DFT results

Within HSE06@PBE, half-Heusler LiZnP (+1% uniaxial strain along [001], other dimensions held) is found to have a calculated minimum vertical band gap of 2.590 eV. Ba1 Hf2 O6 Sr1 (P4/mmm, #123) (+0.8% biaxial strain in the (001) plane) was studied in vdW-DF-cx, where its calculated minimum vertical band gap equals 3.800 eV. B1 N4 Sc1 Y2 (Cm, #8) was studied in PBEsol, where its calculated minimum vertical band gap equals 1.893 eV. Within HSEsol, a 2D form of Ge2 S5 Sb2 is found to have a calculated minimum vertical band gap of 1.012 eV. Experimentally, SiO2 (P42/mnm) has an optical gap of 8.75 eV (single crystal, 290 K, optical absorption threshold). Within revTPSS, alpha-cristobalite SiO2 (P41212) is found to have a calculated minimum vertical band gap of 5.873 eV. Hf1 N4 Si2 (R3m, #160) was studied in GFN1-xTB (tight binding), where its calculated minimum vertical band gap equals 1.414 eV. B1 N2 Sc1 (P3m1, #156) (at 4 GPa) was studied in GW (G0W0 from PBE), where its calculated minimum vertical band gap equals 2.821 eV. Mo4 S1 Se7 (P3m1, #156) (+0.8% biaxial strain in the (0001) plane) was studied in optB88-vdW, where its calculated minimum vertical band gap equals 0.886 eV. A 2D form of Ga4 S3 Se1 (+1.6% uniaxial strain in its plane, at right angles to a shortest lattice vector) was studied in LDA, where its calculated minimum vertical band gap equals 2.363 eV. Br6 Pb1 Rb2 Zn1 (P4/mmm, #123) (at 1.5 GPa) was studied in HSE06, where its calculated minimum vertical band gap equals 2.500 eV. Within PBE0@PBE, Li1 S2 Sb1 (R-3m, #166) is found to have a calculated minimum vertical band gap of 2.019 eV. Within PBE, Ag2 Br1 Cl3 Na2 (Pmm2, #25) (+2.4% biaxial strain in the (001) plane, other dimensions held) is found to have a calculated minimum vertical band gap of 2.201 eV.